Computed values

PBEsol run on hafnium orthosilicate (No. 65), at 4.5 GPa finished: ε(0) = 20.5 [measured: HfSiO4 (I41/amd) at ambient pressure: static permittivity 9.71 (powder, LCR meter at 1 MHz)]
LDA run on lanthanum orthoarsenate (No. 141), at 16 GPa finished: ε(0) = 9.8